1. Cu2ScY (Fm-3m, cubic): HSE (remark: without LO-TO splitting) top optical phonon 202 cm-1
2. silicon monophosphide (P-3m1, trigonal): LDA calculated smallest direct gap 1.707 eV; vs expt.: SiP (Cmc21): band gap 1.71 eV
3. B2 AlPd: MS2 volume 14.1 Å³/atom
4. TlAl2Mn3Ti6 (Cmmm, orthorhombic): PET-OMat-S (machine-learned potential) energy of formation -0.27 eV/atom
5. Fe2CdSiP (I4mm, tetragonal): vdW-DF2 energy of formation -0.04 eV/atom
6. L12 Mn3Ge (Pm-3m): GGA-PBEsol net moment 1.25 μB/atom; vs expt.: Mn3Ge (D0_22, I4/mmm): saturation moment per atom 0.23 μB (298 K, composition Mn3.4Ge)
7. Ta2Si3C4Ge (I-4m2, tetragonal), -4.5% isotropic strain within the (110) plane: HSE (remark: doubtful) energy relative to the unstrained cell 42.97 meV/atom
8. LaYPtCu (Amm2): PET-MAD-S 1.6 (machine-learned potential) (remark: without LO-TO splitting) top optical phonon 149 cm-1
9. TaLuSe4 (P2/c, monoclinic), uniaxial strain ∥ [010]: -3%: GGA-PBEsol energy relative to the unstrained cell 4.961 meV/atom, uniaxial stress, positive in tension -2.260 GPa
10. V3CN2 (Amm2, orthorhombic): LAK density of states within about 0.2 eV of the Fermi level 0.251 states/eV per atom
11. BiTeF (R-3m, rhombohedral): rMGGAC calculated smallest direct gap 1.793 eV
12. nickel disilicide (Fm-3m, cubic), +1.5% isotropic strain within the (110) plane: GFN1-xTB (tight binding) energy relative to the unstrained cell 1.840 meV/atom, mean in-plane stress, positive in tension 1.184 GPa